Calculated properties

Crystal  Symmetry  System  Method  Remark  Result  expt.
bcc rubidium  -  -  PBEsol+D3(BJ)  -  N(E) within ~0.2 eV of E_F 0.875 states/eV per atom; average v_F 7.220 10⁵ m/s  -
Ag1 Al1 Ti2  #156  -  r²SCAN+SOC  doubtful  N(E) within ~0.2 eV of E_F 0.488 states/eV per atom  -
Ca1 Cu2 Si2  #139  -  PBE  -  N(E) within ~0.2 eV of E_F 0.305 states/eV per atom  -
fluorite-type nickel disilicide  -  -  PBE  -  N(E) within ~0.2 eV of E_F 0.304 states/eV per atom; average v_F 6.816 10⁵ m/s  -
Ni3 Ta1  #139  on the lattice of TaGa3  LDA  -  N(E) within ~0.2 eV of E_F 0.515 states/eV per atom; average v_F 3.591 10⁵ m/s; largest single-site spin moment (m_max) 0.000 μ_B  -
Hg1 P1 Zn1  #216  -  rSCAN  -  N(E) within ~0.2 eV of E_F 0.544 states/eV per atom; average v_F 7.016 10⁵ m/s  -
yttrium monoselenide  #225  on the lattice of YS  AM05  -  N(E) within ~0.2 eV of E_F 0.407 states/eV per atom; average v_F 9.960 10⁵ m/s  -
nickel beryllide  #221  -  PBE  -  N(E) within ~0.2 eV of E_F 0.484 states/eV per atom; average v_F 4.204 10⁵ m/s  -
rock-salt niobium carbide  #225  -0.75% uniaxial strain along [001]  PBEsol  -  N(E) within ~0.2 eV of E_F 0.360 states/eV per atom; average v_F 8.217 10⁵ m/s; ħω_p (directional average) 7.609 eV; Drude plasma frequency for light polarized in the basal plane 7.589 eV; ω_p ∥ c 7.650 eV; direction-averaged ρλ 7.049 10⁻¹⁶ Ω m²  -
NbN  Fm-3m  -  PBEsol  -  N(E) within ~0.2 eV of E_F 0.433 states/eV per atom; average v_F 9.002 10⁵ m/s; Voigt–Reuss–Hill shear modulus 136.9 GPa; Hill-averaged Young's modulus 361.7 GPa; structural energy difference relative to the P63/mmc form 151.5 meV/atom; Poisson's ratio (Hill) 0.321  shear modulus 165 GPa (Voigt average of elastic constants measured by neutron scattering), Young's modulus 400 GPa (sound velocity), Poisson's ratio 0.26 (sound velocity)
In2 Li3  #166  -  RPBE  -  N(E) within ~0.2 eV of E_F 0.203 states/eV per atom; ħω_p (directional average) 5.506 eV; Drude plasma frequency for light polarized in the basal plane 5.809 eV; ω_p ∥ c 4.843 eV; direction-averaged ρλ 16.83 10⁻¹⁶ Ω m²; basal-plane ρλ 15.26 10⁻¹⁶ Ω m²  -
rock-salt scandium nitride  #225  +1.6% uniaxial strain along [110]  WC  -  N(E) within ~0.2 eV of E_F 0.028 states/eV per atom  -
antiperovskite La3InN  Pm-3m  -  r2SCAN  -  N(E) within ~0.2 eV of E_F 0.430 states/eV per atom; ħω_p (directional average) 3.049 eV; direction-averaged ρλ 25.17 10⁻¹⁶ Ω m²  -
Al1 Ru1 Ti2  #225  -  PBEsol  -  N(E) within ~0.2 eV of E_F 0.927 states/eV per atom; average v_F 2.319 10⁵ m/s; Voigt–Reuss–Hill shear modulus 32.92 GPa; Hill-averaged Young's modulus 92.81 GPa; ħω_p (directional average) 3.155 eV; direction-averaged ρλ 12.39 10⁻¹⁶ Ω m²  -
tetra-auricupride (AuCu)  -  -  PBEsol  -  N(E) within ~0.2 eV of E_F 0.306 states/eV per atom; average v_F 10.71 10⁵ m/s; Voigt–Reuss–Hill shear modulus 37.74 GPa; Hill-averaged Young's modulus 105.5 GPa; stiffness matrix element C11 206.8 GPa; stiffness matrix element C12 148.6 GPa  AuCu (fcc, Fm-3m): Young's modulus 102.97 GPa (polycrystal)
C1 N1 Ru1 Ti1  #156  -  r2SCAN  -  N(E) within ~0.2 eV of E_F 0.450 states/eV per atom; average v_F 3.281 10⁵ m/s; ħω_p (directional average) 3.809 eV; Drude plasma frequency for light polarized in the basal plane 4.577 eV; ω_p ∥ c 1.271 eV; direction-averaged ρλ 13.34 10⁻¹⁶ Ω m²  -
C1 N1 Nb1 Ti1  #123  -  PBEsol  -  N(E) within ~0.2 eV of E_F 0.363 states/eV per atom; average v_F 7.518 10⁵ m/s; Voigt–Reuss–Hill shear modulus 199.1 GPa; Hill-averaged Young's modulus 491.4 GPa; stiffness matrix element C11 556.0 GPa; stiffness matrix element C12 236.3 GPa  C1 N1 Nb1 Ti1 (alloy, Fm-3m): Young's modulus 460 GPa (sound velocity)
B2 YAg  -  -  PBEsol  -  N(E) within ~0.2 eV of E_F 0.648 states/eV per atom; average v_F 5.466 10⁵ m/s; Voigt–Reuss–Hill shear modulus 32.81 GPa; Hill-averaged Young's modulus 85.99 GPa; stiffness matrix element C11 110.1 GPa; stiffness matrix element C12 58.33 GPa  C11 102.4 GPa (300 K, experiment quoted from Morris et al. 2004), C12 54 GPa (300 K, experiment quoted from Morris et al. 2004)
hcp lanthanum  #194  -  PBEsol+SOC  -  N(E) within ~0.2 eV of E_F 1.910 states/eV per atom  -
La1 Pd1  #63  -  PBEsol  -  N(E) within ~0.2 eV of E_F 0.752 states/eV per atom; average v_F 4.963 10⁵ m/s; Voigt–Reuss–Hill shear modulus 19.60 GPa; Hill-averaged Young's modulus 54.11 GPa; Poisson's ratio (Hill) 0.380; speed of sound (longitudinal, polycrystalline) 3.492 km/s  -
Sc1 Zn1  #227  on the lattice of LiZn  r2SCAN  -  N(E) within ~0.2 eV of E_F 1.738 states/eV per atom; average v_F 2.100 10⁵ m/s; ħω_p (directional average) 4.737 eV; direction-averaged ρλ 6.077 10⁻¹⁶ Ω m²  -
rock-salt lanthanum phosphide  #225  -  PBEsol  -  N(E) within ~0.2 eV of E_F 0.129 states/eV per atom; Voigt–Reuss–Hill shear modulus 46.55 GPa; Hill-averaged Young's modulus 116.5 GPa; stiffness matrix element C11 181.3 GPa; stiffness matrix element C12 26.37 GPa; stiffness matrix element C44 32.68 GPa  -
N1 Sc3 Y1  #221  -  PBEsol  -  N(E) within ~0.2 eV of E_F 1.592 states/eV per atom; Voigt–Reuss–Hill shear modulus 24.09 GPa; Hill-averaged Young's modulus 65.86 GPa; stiffness matrix element C11 98.03 GPa; stiffness matrix element C12 74.95 GPa; stiffness matrix element C44 39.23 GPa  -
TlSe-type thallium indium ditelluride  #140  on the lattice of TlInSe2  WC  -  N(E) within ~0.2 eV of E_F 0.029 states/eV per atom  -
rock-salt cadmium telluride  -  -  MS2  -  N(E) within ~0.2 eV of E_F 0.389 states/eV per atom; average v_F 5.811 10⁵ m/s  -
TiMoC  R3m  on the lattice of WMoC  PBEsol  -  N(E) within ~0.2 eV of E_F 0.720 states/eV per atom; average v_F 2.628 10⁵ m/s  -
CsCl-type ScCu  -  -  LDA  -  N(E) within ~0.2 eV of E_F 0.675 states/eV per atom; average v_F 4.778 10⁵ m/s; ħω_p (directional average) 5.258 eV; direction-averaged ρλ 9.402 10⁻¹⁶ Ω m²  -
C1 Hf1 Mo1 O1  #156  on the lattice of HfMoCN  WC  -  N(E) within ~0.2 eV of E_F 0.400 states/eV per atom; average v_F 2.485 10⁵ m/s  -
gamma-TiCu  P4/nmm  +3% biaxial strain in the (001) plane, other dimensions held  PBE  -  N(E) within ~0.2 eV of E_F 0.653 states/eV per atom; average v_F 3.514 10⁵ m/s; strain-induced change in total energy 18.02 meV/atom; average in-plane normal stress (+ tensile, − compressive) 7.424 GPa  -
Al1 Ta1  #123  -  LDA  -  N(E) within ~0.2 eV of E_F 0.377 states/eV per atom; average v_F 6.052 10⁵ m/s; ħω_p (directional average) 5.390 eV; Drude plasma frequency for light polarized in the basal plane 4.732 eV; ω_p ∥ c 6.510 eV; direction-averaged ρλ 12.85 10⁻¹⁶ Ω m²  -
hcp zinc  -  -  PBE  -  N(E) within ~0.2 eV of E_F 0.195 states/eV per atom  -
Si2 Ta1 V1  #187  -  PBEsol  doubtful  N(E) within ~0.2 eV of E_F 0.817 states/eV per atom; spin polarisation near the Fermi level 22.05 %; largest single-site spin moment (m_max) 0.710 μ_B  -